Simulation summary

[DFT (LDA)] OsSbS (P21/c), +4.5% uniaxial strain along [100], other dimensions held: calculated Eg (direct) = 1.072 eV [experiment: unstrained OsSbS (P21/c): band gap = 1.2 eV (thermal gap, from data above 700 K, resistivity vs temperature)]
[DFT-PBE] CrOsHgZn (P4mm), at 8 GPa: calculated band gap Eg = 0.00 eV
[PBE+U] Bi3AuHf2Gd3 (P6_3/mcm, #193): magnetic moment = 2.47 μ_B/atom
[PBE+U] calcium fluoride (CaF2) (P4_2/mnm, #136): effective mass of electrons = 0.60 m₀
[SCAN] iron(III) niobate (FeNbO4) (Cmmm, #65) (remark: not the ground state): magnetic moment = 0.83 μ_B/atom
[PBE+U] FeMgAs2O7 (C2, #5): magnetic moment = 0.36 μ_B/atom
[DFT-HSE06] lithium fluoride (LiF) (Fm-3m, #225): calculated band gap Eg = 11.08 eV [experiment: band gap = 13.7 eV (single crystal, direct)]
[AM05] Mn2NBr (P3m1, #156), cell parameters taken from Co2NBr: magnetic moment = 0.67 μ_B/atom
[PET-OMat-S (machine-learned potential)] CuNi3Sn2Bi (Cm), +2% uniaxial strain along [001], other dimensions held: E_strain = 2.841 meV/atom, uniaxial stress (tension positive) = 2.490 GPa
[DFT-PBEsol] lanthanum yttrium oxide (LaYO3) (P3m1, #156), under an applied pressure of 2.5 GPa: average volume per atom = 14.4 Å³/atom
[DFT-PBE] In2Al2O3S3 (R3), at 15 GPa: DOS near EF (about ±0.2 eV) = 0.169 states/eV per atom
[PET-OMAD-S (machine-learned potential)] Zn5MgO6 (P31m, #157), biaxial ε∥ = +2%, (10-10) plane: E_strain = 5.405 meV/atom, mean in-plane stress (negative in compression) = 3.690 GPa
[revPBE] Li2CuW2O8 (P-1), -3% uniaxial strain along [100]: magnetic moment = 0.08 μ_B/atom
[GLLB-SC] SnC (P63mc), +3% uniaxial strain along [1-100], other dimensions held: calculated band gap Eg = 1.04 eV
[DFT-PBEsol] Zn3MgTe4 (P6_3mc, #186), cell parameters taken from Zn3CdTe4: calculated Eg (direct) = 1.367 eV [experiment: unstrained Zn3MgTe4 (alloy, F-43m): band gap = 2.4 eV (UV-vis-NIR transmittance)]
[DFT-PBE] VTa2N3 (P-6, #174): formation energy from the elements = -1.08 eV atom⁻¹